{"formula": "tetrafluorobenzene", "sg": "P2₁/c", "case": "at 6 GPa", "xc": "HSE06+D3(BJ)", "volume per atom [Å³ per atom]": 8.9, "measured": "C6H2F4 (P21/c) at ambient pressure: volume = 11.81 Å³/atom (173 K, diffraction)"}